Compound  Space group  System  Method  Remark  Result  lab value
Sc2 Si1  P-3m1, #164  -  RPA@r2SCAN  -  energy of formation -0.1 eV/atom  -
Zr2SnC MAX phase  P63/mmc  -  r²SCAN  -  density of states within about 0.2 eV of the Fermi level 0.377 states/eV per atom  -
Ta2Se  P4/nmm  +3% biaxial strain in the (001) plane, other dimensions held  rVV10  without LO-TO splitting  top optical phonon 205 cm-1  -
Ba1 Bi2 Hf1  R-3m, #166  +2% (0001) biaxial strain, out-of-plane dimension fixed  r²SCAN  -  lowest optical phonon at the zone centre (negative if imaginary) 64.96 cm⁻¹  -
LiAgAl2S4  I-42m  -  vdW-DF2  -  volume 22 Å³/atom  -
Hf1 O1 Sc2 Ta1  P4/mmm, #123  -  CHGNet 0.3.0 (machine-learned potential)  without LO-TO splitting  top optical phonon 174 cm-1  -
Cl1 F6 K1  R-3, #148  -  r2SCAN+D3(BJ)  doubtful  mean electron mass 3.04 m_e  -
F6 Fe1 Fr1  R-3, #148  -  GGA-PBEsol  -  lowest optical phonon at the zone centre (negative if imaginary) 35.49 cm⁻¹  -
Cd1 Mg2 Se4 Zn1  P-4m2, #115  -  HSE  -  calculated band gap 2.6 eV  -
In4Ga2P5As  P3m1  -  PET-OMat-S (machine-learned potential)  -  elastic constant C44 29.69 GPa; Poisson's ratio (Hill average) 0.267; Vickers hardness (empirical estimate) 4.975 GPa; longitudinal speed of sound in a polycrystal 4.761 km/s; transverse speed of sound in a polycrystal 2.686 km/s; elastic Debye temperature 303.8 K  -
Mo3 S8 Te1  R-3m, #166  -  HSE  -  density of states within about 0.4 eV of the Fermi level 0.178 states/eV per atom; spin polarisation near the Fermi level -51.31 %; largest spin moment on one atom 1.130 μB  -
zinc blende MgTe  -  under uniaxial strain of +0.8% in the [001] direction  HSE  -  calculated smallest direct gap 3.235 eV  unstrained MgTe (F-43m): band gap 3.5 eV (quoted in the Experimental column of Table 1)